Calculated properties

crystal  space group  functional  result  experiment
tetragonal TlS  I4/mcm  HSE06  computed VBM–CBM gap 1.07 eV  band gap 0.96 eV (single crystal, thermal gap from intrinsic conductivity normal to the cleavage plane)
SbBO4  I41/amd  r2SCAN  total magnetic moment per atom 0.00 μB per atom  -